Simulation summary

According to PBE+D3(BJ), Bi3SbTe6 in R3m (-2% biaxial strain in the (0001) plane) has an a of 4.271 angstrom, a unit-cell parameter c of 61.62 angstrom, a crystal density of 7.748 g/cc, an average nearest-neighbor distance ⟨d$_{NN}$⟩ of 3.066 angstrom, a minimum first-shell coordination distance d$_{min}$ of Te of 2.999 angstrom and a maximum first-shell Te–neighbour separation r$_{max}$ of 3.224 angstrom.
According to DFT (r2SCAN), Zn$_{4}$CdSSe$_{4}$ in R3m has an electron band mass of 0.12 m0.
According to DFT-PBE, yttrium lead tantalum oxide (YPb$_{2}$TaO$_{6}$) in Amm2 (uniaxial [010] strain of +1.5%) has a volume of 16.3 Å³ per atom.
At the PET-MAD-S 1.6 (machine-learned potential) level, intermetallic Pd$_{2}$Pb in P6$_{3}$/mmc (remark: without LO-TO splitting) shows a top zone-centre optical mode of 253 cm⁻¹.
According to r2SCAN+SOC, BiCa$_{6}$SiN$_{2}$ in Fm-3m has a density of states N(E) averaged over approximately E$_{F}$ ± 0.2 eV of 0.509 states/eV per atom.
According to DFT-PBEsol, a sheet of MoS2 (+3% uniaxial strain along a shortest lattice vector) has an average nearest-neighbor distance ⟨d$_{NN}$⟩ of 2.383 angstrom, a height difference Δz between the highest and lowest atoms of 3.095 angstrom, a minimum first-shell coordination distance d$_{min}$ of Mo of 2.383 angstrom, a maximum first-shell Mo–neighbour separation r$_{max}$ of 2.407 angstrom and a transverse in-plane strain ε$_{trans}$ of -0.734 %.
At the DFT-PBEsol level, SmLaSb2Te2 in P4mm (-1.5% biaxial strain in the (100) plane) shows a density of states N(E) averaged over approximately E$_{F}$ ± 0.2 eV of 1.462 states/eV per atom, a near-E$_{F}$ spin polarization of 84.87 %, a maximum local spin moment of 5.315 μB, an energy relative to the unstrained structure of 3.713 meV/atom and a ⟨σ$_{∥}$⟩ (tension positive) of -1.353 GPa.
According to rev-vdW-DF2, tin magnesium oxide (Sn$_{7}$MgO$_{8}$) in R3m has an E$_{f}$ of -1.44 eV atom⁻¹.
According to DFT-PBE, Pb2TiSnO6 in Pmm2 (+1% biaxial strain in the (001) plane) has a volume of 13.9 Å³ per atom.
At the DFT-PBEsol level, Co3PdMn2 in P3m1 (+4.5% shear strain between [0001] and [11-20]) shows an average nearest-neighbor distance ⟨d$_{NN}$⟩ of 2.400 angstrom, a minimum first-shell coordination distance d$_{min}$ of Pd of 2.515 angstrom and a maximum first-shell Pd–neighbour separation r$_{max}$ of 2.696 angstrom.
According to DFT-PBE, iron aluminum carbide (Fe$_{6}$Al$_{2}$C) in P4/mmm has a volume of 11.2 Å³ per atom.
According to TASK, strontium hafnium zirconium oxide (Sr$_{2}$HfZrO$_{6}$) in P4/mmm (remark: doubtful) has a directionally averaged hole effective mass (harmonic mean) of 1.320 m0.
At the DFT-PBE level, intermetallic NiAl in R-3m (using the NiPt cell parameters) shows a net magnetic moment μ of 0.00 Bohr magnetons per atom.
At the optB88-vdW level, Pb3S2Se in Immm shows a volume of 28.6 Å³ per atom.
According to SevenNet-l3i5 (machine-learned potential), hafnium zirconium manganese silicide (HfZrMn$_{2}$Si$_{2}$) in P-62m has a polycrystalline shear modulus in the Voigt-Reuss-Hill approximation of 52.47 GPa, an aggregate Young's modulus Y (VRH) of 137.9 GPa, a C11 of 190.2 GPa, a C12 of 82.90 GPa, a C13 of 107.1 GPa and a C33 of 142.2 GPa.
According to DFT-PBEsol, Ni has an a of 3.462 angstrom, a crystal density of 9.396 g/cc, an average nearest-neighbor distance ⟨d$_{NN}$⟩ of 2.448 angstrom, a minimum first-shell coordination distance d$_{min}$ of Ni of 2.448 angstrom and a maximum first-shell Ni–neighbour separation r$_{max}$ of 2.448 angstrom. When it is measured, a = 3.524 Å (fcc) and the density is 8.9 g/cm³ (cubic, 293 K).
At the DFT (r2SCAN) level, palladium gold nickel germanide (Pd$_{2}$AuNiGe$_{2}$) in P-6m2 shows a density of states N(E) averaged over approximately E$_{F}$ ± 0.2 eV of 0.464 states/eV per atom.
According to DFT-PBE, ceria (CeO2) in Fm-3m has a static ε$_{r}$ of 31.4. Experiment gives it a static permittivity of 23 (microwave dielectric resonator).
At the PBE+U level, VZn$_{2}$As$_{2}$O$_{9}$ in I4cm shows a volume of 14.8 Å³ per atom.
According to DFT-PBEsol, strontium zirconium palladium arsenide (SrZrPd$_{2}$As$_{2}$) in R3m has a crystal density of 6.994 g/cc, an average nearest-neighbor distance ⟨d$_{NN}$⟩ of 2.632 angstrom, an a of 4.364 angstrom, a unit-cell parameter c of 23.38 angstrom and an average distance from the As site to the atoms in its nearest-neighbour shell of 2.640 angstrom.
At the DFT-PBE level, copper oxide (Cu$_{2}$O) in Pn-3m (remark: without LO-TO splitting) shows a top zone-centre optical mode of 609 cm⁻¹. When it is measured, the highest zone-centre phonon is 79 meV (Γ4- (Γ15-) mode).
According to DFT (LDA), Si-XII has a volume of 17.4 Å³ per atom. In the lab, Si (Fd-3m) shows a volume of 20.02 Å³/atom (300 K, diffraction).
According to MACE-MPA-0+D3(BJ) (machine-learned potential), tin beryllium sulfide (SnBeS$_{2}$) in Cm has a polycrystalline shear modulus in the Voigt-Reuss-Hill approximation of 20.37 GPa, an aggregate Young's modulus Y (VRH) of 52.14 GPa, a ν$_{H}$ of 0.280, a polycrystalline P-wave velocity of 4.077 km s⁻¹, a transverse acoustic velocity v$_{T}$ in polycrystalline form of 2.255 km s⁻¹ and a θ$_{D}$^el of 276.1 K.
According to optB88-vdW, Cd$_{2}$SeTe in P-4m2 (+2% (001) biaxial strain) has a softest optical mode frequency at q = 0 (negative if unstable) of 30.89 cm⁻¹.
According to WC, Al3PAs2 in Imm2 has a calculated band-gap energy of 1.31 eV.
At the GFN1-xTB (tight binding) level, PbSi$_{5}$N$_{8}$ in R-3m shows a C33 of 422.7 GPa and a C44 of 153.5 GPa.
At the DFT-PBEsol level, chromium molybdenum nitride (CrMoN$_{2}$) in P-3m1 (ordered P-3m1 structure with 25% unlike-atom pairs) (remark: doubtful: the cells may differ in a second way, such as a distortion that only some of them made, so their differences needn't come from the stated change) shows a volume of 8.9 Å³ per atom.
According to DFT-PBE, LaAsAl$_{2}$O$_{6}$ in R32 has an E$_{f}$ of -2.50 eV atom⁻¹.
At the DFT-PBE level, intermetallic MgDy$_{4}$Mn in F-43m (remark: 4f levels left out) shows a calculated band gap on the k-point mesh, which may exceed the true gap (0 if below 0.1 eV) of 0.00 eV.
According to DFT (LDA), intermetallic TiCu in Amm2 has a volume of 13.5 Å³ per atom. Measurements on TiCu (P4/mmm) find a volume of 14.08 Å³/atom (diffraction).
At the DFT (r2SCAN) level, CsCl-type KBr shows a C44 of 6.20 GPa, a ν$_{H}$ of 0.273, a polycrystalline P-wave velocity of 3.215 km s⁻¹, a transverse acoustic velocity v$_{T}$ in polycrystalline form of 1.796 km s⁻¹ and a θ$_{D}$^el of 188.7 K. Experimentally, KBr (Fm-3m) has a Poisson's ratio of 0.282 (isotropic average of measured elastic constants), a longitudinal speed of sound of 3.075 km/s (isotropic speed) and a Debye temperature of 173 K (0 K). Experimentally, KBr (NaCl structure, Fm-3m) has a transverse speed of sound of 1.685 km/s (polycrystal, derived from elastic constants and density, VRH average).
According to SevenNet-0 (machine-learned potential), intermetallic Ir$_{3}$Co$_{5}$ in Fmm2 ((100) in-plane biaxial strain of -3.6%, no out-of-plane cell relaxation) has an energy relative to the unstrained structure of 57.59 meV/atom and a ⟨σ$_{∥}$⟩ (tension positive) of -23.81 GPa.